BeSnP2, (110) film, about 10 Å thick (on the ordered crystal's own axes), with Sb for the outermost P; PBE+D3; ionization potential 4.57 eV
CaSrSi [Pnma, #62], (010) facet, 4.9 Å film; GGA-PBE; ionization potential 0.59 eV
hexagonal GaS, isolated sheet, 1 layer; LDA; ionization potential 6.48 eV [lab value: GaS (P63/mmc): ionisation energy 6.5 eV]
AlN, (11-20)-oriented film, about 11 Å thick, with In for the outermost Al; HSE06@PBE; ionization potential 5.88 eV
ordered Cd0.5Zn0.5Se [R3m, #160], (11-20) facet, 4.2 Å film; r²SCAN; ionization potential 6.09 eV
Ruddlesden-Popper Ba2PbO4 [I4/mmm], (001) surface, 13.3 Å film; GGA-PBEsol; ionization potential 4.08 eV
MgZnSSe [P3m1], (11-20) surface, 8.1 Å film; GGA-PBE; ionization potential 6.11 eV
cassiterite (SnO2), (100) facet, 7.1 Å film; LDA; ionization potential 8.30 eV [lab value: SnO2 (rutile, P42/mnm): ionisation energy 8.5 eV]
W5S6Se4 [Cm], sheet, 2 layers; PBE+D3(BJ) (remark: doubtful); ionization potential 5.11 eV
ordered Sc0.6Ga0.4N [C2/m, #12], (100) facet, 10.4 Å film; LDA; ionization potential 4.97 eV
CdSb [Pbca, #61], (010) facet, 8.4 Å film; r²SCAN; ionization potential 4.66 eV
Zn2MgS3 [R3m, #160], (11-20) facet, 7.7 Å film; GGA-PBE; ionization potential 6.22 eV
Sb2SSeTe [R3m], sheet, 3 layers; PBE+D3(BJ) (remark: doubtful); ionization potential 4.71 eV
LiOH [P4/nmm], sheet, 2 layers; rev-vdW-DF2; ionization potential 5.16 eV
Al3N2As [Imm2], (100) surface, 6.6 Å film; r²SCAN+SOC; ionization potential 5.55 eV
CdSiN2 [R3m, #160], (11-20) facet, 6.3 Å film; GGA-PBE; ionization potential 5.24 eV